Simulation summary

1. CaLa$_3$Fe [Pm-3m]: r2SCAN unscreened free-carrier plasma energy ħω_p 2.32 eV, lowest bulk plasmon energy 9.69 eV, −ε′/ε″ (633 nm) 0.24, solar absorptance of an opaque sample 39 %, daylight transmittance of a 10 nm film 26 %, ⟨ε$_2$^inter⟩ (800–2500 nm) 40
2. Zn$_3$V$_4$(PO$_4$)$_6$ [P-1]: r2SCAN+U slope of E$_g$ versus pressure 3.7 meV/GPa, theoretical volumetric deformation potential of the energy gap -0.50 eV, theoretical direct-gap volume deformation potential a$_V$ -0.52 eV, normalized volume derivative of the magnetic moment, (V/M)(dM/dV) 0.12, bulk modulus 136 GPa
3. CaZrWO$_6$ [P-31c]: r2SCAN ratio of bulk to shear moduli (K/G) 2.07, longitudinal sound velocity 5.66 km/s, transverse wave speed c$_T$ 3.07 km/s, average acoustic velocity 3.42 km/s, Debye temperature (Θ$_D$) 428 K, minimum lattice contribution to the thermal conductivity 1.2 W/m·K
4. Heusler YAu$_2$In: r2SCAN average Bader volume per Y atom 14.5 Å³, average Bader volume per Au atom 25.1 Å³, average Bader volume per In atom 19.4 Å³
5. Bi$_2$MnTe$_4$ [C2/m]: HSE06 theoretical band gap 1.36 eV [lab value: Bi2MnTe4 (R-3m): band gap = 0.17 eV (single crystal, 30 K, infrared interband onset)]
6. orthorhombic perovskite PrInO$_3$: r2SCAN modulus of rigidity (G) 64.6 GPa, Young's modulus E 171 GPa, Poisson's ratio 0.32, mass per unit volume 7.27 g/cm³, bulk modulus 161 GPa, universal anisotropy factor A$_U$ 0.12
7. HfAu$_6$Al [C2/m]: r2SCAN R(450 nm) 55 %, R(550 nm) 62 %, R(633 nm) 66 %, R(650 nm) 66 %
8. Zr$_5$Ru$_4$Ga [P4/mmm]: r2SCAN 4p-projected electron count per Ga site in the occupied bands 2.3, gallium 4p band centre (filled states only, Fermi level at zero) -3.05 eV